Simulation summary

## Nb3AsP2 in Cc
PET-OMat-S (machine-learned potential) results
ΔHf: -0.87 eV atom⁻¹

## rhombohedral TaAlCSi in R3m
MS2 results
remark: doubtful: it includes the strain energy of another functional's geometry
ΔHf: -0.15 eV atom⁻¹

## orthorhombic AlB3N4 in Pmm2
LDA results
ΔHf: -1.15 eV atom⁻¹

## orthorhombic Pb3HfSn2S9 (lead hafnium tin sulfide) in Cmmm
LDA results
remark: doubtful: it includes the strain energy of another functional's geometry
ΔHf: -0.49 eV atom⁻¹

## cubic HfSiO4 in F-43m
PBE results
ΔHf: -2.97 eV atom⁻¹
lab value: HfSiO4 (I41/amd): formation enthalpy -2050 kJ/mol, or -3.542 eV/atom (powder, 298 K, drop solution calorimetry)

## monoclinic TiMoS5 (titanium molybdenum sulfide) in Pm
PET-OMAD-S (machine-learned potential) results
ΔHf: -0.53 eV atom⁻¹

## monoclinic ScHO2 in P21/m
LDA results
remark: doubtful: it includes the strain energy of another functional's geometry
ΔHf: -2.93 eV atom⁻¹
lab value: ScHO2 (orthorhombic): formation enthalpy -1093.3 kJ/mol (298 K)

## hexagonal Li-Bi compound Li3Bi in P63/mmc
PBE results
ΔHf: -0.54 eV atom⁻¹
lab value: Li3Bi (Fm-3m): formation enthalpy -230 kJ/mol

## trigonal HfWC (hafnium tungsten carbide) in P3m1
PBEsol results
ΔHf: -0.47 eV atom⁻¹

## WVGe2Si2 in P4mm
MACE-MPA-0 (machine-learned potential) results
ΔHf: -0.20 eV atom⁻¹

## trigonal HfZrTiO6 (hafnium zirconium titanium oxide) in P3m1
SCAN results
remark: doubtful: it includes the strain energy of another functional's geometry
ΔHf: -3.57 eV atom⁻¹

## monoclinic Al6Se5S in Cm
r²SCAN+D4 results
remark: doubtful: it includes the strain energy of another functional's geometry
ΔHf: -0.86 eV atom⁻¹

## rhombohedral Hg2BiBr (mercury bismuth bromide) in R-3m
PBEsol+D3(BJ) results
remark: doubtful: it includes the strain energy of another functional's geometry
ΔHf: -0.10 eV atom⁻¹

## hexagonal Ni-Cu compound NiCu in P-6m2
PBE results
ΔHf: 0.03 eV atom⁻¹

## tetragonal In2O3 (indium oxide) in P-4m2
r2SCAN results
ΔHf: -1.46 eV atom⁻¹
lab value: In2O3 (Ia-3): formation enthalpy -930.9 kJ/mol (298 K)

## Y3AlN4 in I4/mmm, Immm order with 50% unlike pairs
WC results
remark: doubtful: it includes the strain energy of another functional's geometry
ΔHf: -1.74 eV atom⁻¹